{"formula": "WTe2", "case": "two-dimensional structure, uniaxial strain εyy = -0.8%, y in-plane and ⊥ shortest lattice vector", "xc": "HSE06@PBE", "remark": "doubtful: the step to a band edge, which was taken from another method's bands, may not hold here", "electron affinity [eV]": 3.11}
{"formula": "monoclinic IrCo2Pt", "sg": "#12", "case": "ε_biax = +2% in the (001) plane, all other strains zero", "xc": "PBE", "magnetic moment [μB per atom]": 1.13}
{"formula": "romarchite (SnO)", "case": "initial symmetry P4/nmm", "xc": "r2SCAN", "remark": "doubtful: it includes the strain energy of another functional's geometry", "energy relative to the Cmc21 structure [meV/atom]": -153.0}
{"formula": "tetragonal CsScF4", "sg": "#119", "xc": "PBEsol", "formation energy [eV per atom]": -3.46}
{"formula": "Fe7Ni", "sg": "P-6m2", "case": "-2% uniaxial strain along [0001]", "xc": "PET-OMat-S (machine-learned potential)", "volume [Å³ per atom]": 10.2}
{"formula": "orthorhombic PbI2", "sg": "#64", "xc": "PBE0@PBE", "calculated smallest direct gap [eV]": 3.611, "experiment": "PbI2 (P-3m1): band gap 2.32 eV (298 K, direct)"}
{"formula": "Cs2NaYCl6", "sg": "Fm-3m", "xc": "PBEsol", "remark": "doubtful", "hole mass (harmonic mean over directions) [m_e]": 1.730}
{"formula": "rhombohedral LiBiF6", "sg": "#148", "xc": "PET-MAD-S 1.6 (machine-learned potential)", "volume [Å³ per atom]": 13.2, "experiment": "volume 13.55 Å³/atom (diffraction)"}
{"formula": "tetragonal PtPd3CuAl3", "sg": "#99", "xc": "PBE", "density of states within about 0.2 eV of the Fermi level [states/eV per atom]": 0.396}
{"formula": "SbGaAs2", "sg": "R3m", "xc": "PBEsol", "formation energy [eV per atom]": 0.06}
{"formula": "hexagonal WMoS2Te2", "sg": "#187", "case": "at a pressure of 6 GPa", "xc": "LDA", "remark": "doubtful: the gap is so narrow that the bands may be crossed or inverted", "calculated smallest direct gap [eV]": 0.625}
{"formula": "GaN", "sg": "P-6m2", "xc": "PBEsol+D3(BJ)", "density of states within about 0.2 eV of the Fermi level [states/eV per atom]": 0.274, "mean Fermi velocity [10⁵ m/s]": 5.026}
{"formula": "orthorhombic HfSi2O6", "sg": "#21", "case": "ε_biax = -2.4% in the (100) plane, all other strains zero", "xc": "WC", "energy relative to the unstrained cell [meV/atom]": 12.82, "mean in-plane stress, positive in tension [GPa]": -5.097}
{"formula": "tetragonal AgLi3H8N4", "sg": "#82", "case": "in the NaLi3H8N4 lattice", "xc": "LDA", "calculated band gap [eV]": 1.61}
{"formula": "HfTi3O8", "sg": "Cm", "case": "-3.6% biaxial strain in the (001) plane", "xc": "PBEsol", "lattice constant a [Å]": 11.98, "lattice constant b [Å]": 3.661, "lattice constant c [Å]": 6.839, "density [g/cm³]": 5.185, "mean distance to the nearest neighbour [Å]": 1.850, "shortest distance from Ti to its first shell of neighbours [Å]": 1.735}
{"formula": "hexagonal ordered InSe0.5S0.5", "sg": "#187", "xc": "PBE+D4", "remark": "without LO-TO splitting", "highest zone-center phonon [cm⁻¹]": 273}
{"formula": "Sc2GeHfO6", "sg": "R-3", "case": "at 3 GPa", "xc": "r2SCAN+rVV10", "calculated band gap [eV]": 2.78}
{"formula": "tetragonal Y2O3", "sg": "#132", "xc": "r2SCAN", "formation energy [eV per atom]": -3.58, "experiment": "Y2O3 (Ia-3): formation enthalpy -1900 kJ/mol (298 K)"}
{"formula": "monoclinic GeSn2SiO8", "sg": "#12", "xc": "MACE-MPA-0 (machine-learned potential)", "remark": "without LO-TO splitting", "highest zone-center phonon [cm⁻¹]": 779}
{"formula": "trigonal HfZr2O6", "sg": "#164", "xc": "PBEsol", "calculated smallest direct gap [eV]": 3.691}
{"formula": "orthorhombic Nb4CN3", "sg": "#25", "xc": "PBE", "formation energy [eV per atom]": -1.01}
{"formula": "PbSnGe2", "sg": "P-4m2", "xc": "PET-OMat-S (machine-learned potential)", "shear modulus (Hill average) [GPa]": 22.76, "Young's modulus (Hill average) [GPa]": 57.58, "elastic constant C11 [GPa]": 76.69, "elastic constant C12 [GPa]": 15.95, "elastic constant C13 [GPa]": 30.43, "elastic constant C33 [GPa]": 60.28}
{"formula": "trigonal LaLuO3", "sg": "#156", "xc": "r2SCAN", "volume [Å³ per atom]": 14.4}
{"formula": "rhombohedral ordered Mg0.2Cd0.8S", "sg": "#160", "xc": "MACE-MPA-0 (machine-learned potential)", "volume [Å³ per atom]": 25.6}